Simulation summary

formula	symmetry	case	theory	remark	result	measured
galena (lead sulphide)	-	(001) surface plane, thickness t = 11.8 Å	WC	doubtful: it includes the strain energy of another functional's geometry	surface formation energy 0.31 J/m^2	-
InGaSe$_{2}$	-	neutral Ga vacancy in a sheet, 32-atom host supercell, chemical potentials taken from the elemental phases	DFT-PBE	-	E$_{form}$ 2.37 eV	-
(11-20)-oriented trigonal InAuNiSn surface	P3m1, No. 156	thickness t = 6.3 Å	vdW-DF2	-	mean density of states in a window of roughly ±0.2 eV centred on E$_{F}$ 0.568 states/eV per atom	-
trigonal In$_{3}$GaSe$_{2}$TeS	P31m, No. 157	-	PET-OMat-S (machine-learned potential)	doubtful: it includes the strain energy of another functional's geometry	enthalpy of formation -0.46 eV/atom	-
HfZrN2	P4/nmm	P substituting for N (next to 1 Hf and 5 Zr), 1 in 16	DFT-PBE	-	mean density of states in a window of roughly ±0.4 eV centred on E$_{F}$ 0.310 states/eV per atom	-
tetragonal CsRb$_{3}$Pt$_{2}$Cl$_{12}$	P-4m2, No. 115	-	DFT-r2SCAN	-	density 3.909 g/cc; average nearest-neighbor distance 2.607 angstrom; lattice constant a 7.131 angstrom; lattice parameter c 10.07 angstrom; mean bond length at the Cs site for 12-fold coordination 3.599 angstrom; mean bond length at the Rb site for 12-fold coordination 3.558 angstrom	-
monoclinic HfZrTaVTe$_{8}$	P2/m, No. 10	-	PBE+D3(BJ)	-	mean atomic volume 26.5 Å^3/atom	-
monoclinic CaCdI$_{4}$	P2/m, No. 10	2D sheet, 4-layer	HSEsol	-	calculated minimum direct energy gap 3.402 eV	-
monoclinic ZrMoSe$_{2}$Te$_{2}$	Pm, No. 6	2D sheet, 2-layer	r²SCAN+rVV10	-	vacuum work function 5.02 eV	-
Zr3TaC4	R-3m	-	DFT-r2SCAN	-	lattice constant a 3.281 angstrom; lattice parameter c 32.27 angstrom	-
rhombohedral Sb$_{2}$Se$_{2}$Te	R-3m, No. 166	2D sheet, 3-layer	PBE+D3(BJ)	-	cleaving energy 0.43 J/m^2	-
monoclinic MnNiCl$_{2}$Br$_{2}$	C2/m, No. 12	-	rVV10	-	lattice constant a 12.21 angstrom; lattice parameter b 3.678 angstrom; lattice parameter c 6.382 angstrom; density 4.030 g/cc; average nearest-neighbor distance 2.517 angstrom; β angle of the conventional unit cell 98.10 deg	-
cubic hafnium orthosilicate	F-43m, No. 216	-	DFT-r2SCAN	doubtful: it includes the strain energy of another functional's geometry	enthalpy of formation -3.30 eV/atom	HfSiO4 (I41/amd): formation enthalpy = -2050 kJ/mol (powder, 298 K, drop solution calorimetry)
cubic La$_{4}$BiSb$_{3}$	Pm-3m, No. 221	S-for-Bi substitution, 1 out of 4	DFT-PBE	-	lattice constant a 6.533 angstrom; average bond length at the dopant site (6 nearest neighbors) 3.165 angstrom; relative variation of the volume per atom -1.764 %	-
rhombohedral BiSbSe$_{3}$	R3m, No. 160	2D sheet, layer count 1	PET-OMat-S+D3(BJ) (machine-learned potential)	-	enthalpy of formation -0.27 eV/atom	-
(110)-oriented cubic NiMg surface	Pm-3m, No. 221	thickness t = 10.6 Å	DFT (LDA)	-	mean density of states in a window of roughly ±0.2 eV centred on E$_{F}$ 0.507 states/eV per atom	-